Calculations on ScCu2GaO4 (space group P-3m1) with PBEsol yield a mean atomic volume of 11.8 Å^3/atom.

Calculations on Pt2B (space group Pnnm) with SG4 yield a DOS within ~0.2 eV of EF of 0.248 states/eV per atom.

Calculations on the Mg-Ti-Cu compound MgTi₂Cu₃ (space group P4/mmm) with LDA yield a DOS within ~0.2 eV of EF of 1.049 states/eV per atom, a spin polarization near the Fermi level of -2.57 % and a largest local magnetic moment (spin contribution) of 0.313 μ_B.

Calculations on the Sc-Cu-Al compound Sc₂CuAl (space group P4/mmm) with HSE06 yield a formation energy per atom of -0.41 eV per atom.

With HISS, we obtain for C40 VSi₂ (space group P6₄22) a mean atomic volume of 12.1 Å^3/atom. Experimentally, it has a volume of 12.82 Å³/atom (diffraction).

With LDA, we obtain for TlCdFCl2 (space group P21/m) (remark: doubtful) an orientationally averaged effective hole mass (harmonic average) of 2.487 m0.

Calculations on the silver copper aluminum telluride AgCuAl₂Te₄ (space group I4̄2m) with LDA yield a minimum optical phonon frequency ω_min at the Γ point (imaginary modes negative) of 47.58 1/cm.

Calculations on the zinc tin sulfide Zn₂SnS₄ (space group I4̄) (on the lattice of Zn2SnSe4) with r2SCAN yield a static relative permittivity of 9.6.

With SevenNet-l3i5 (machine-learned potential), we obtain for Zn₇S₄TeSe₂ (space group Cm) a mean atomic volume of 22.4 Å^3/atom.

Calculations on KRbLaSbSe₄ (space group P2/m) with r2SCAN+SOC (remark: doubtful) yield an orientationally averaged effective hole mass (harmonic average) of 0.780 m0.

Calculations on ScRhPt2 (space group P4/mmm) with HISS (remark: without LO-TO splitting) yield an ω_max(Γ) of 252 1/cm.

With PET-OMAD-S (machine-learned potential), we obtain for the nickel palladium oxide NiPd₃O₄ (space group Fmmm) a bulk modulus of 176 GPa.

With rSCAN, we obtain for the Mg-Sc-Al compound MgSc₂Al (space group Fm3̄m) a DOS within ~0.2 eV of EF of 0.598 states/eV per atom and a Fermi-surface average of vF of 3.615 10⁵ m/s.

Calculations on the Ba-Cu-Ga compound BaCuGa₂ (space group R3̄m) with HSE12s yield a calculated bandgap energy of 0.00 eV.

With GW (G₀W₀@HSE06), we obtain for InGa₃P₃As (space group R3m) (-1.5% biaxial strain in the (0001) plane, other dimensions held) a calculated lowest direct band-gap energy E_dir of 1.548 eV.

With LDA, we obtain for the Mg-Mo-Ru-Ir compound MgMoRuIr (space group F4̄3m) (on the lattice of MgTaRuIr) (remark: without LO-TO splitting) an ω_max(Γ) of 328 1/cm.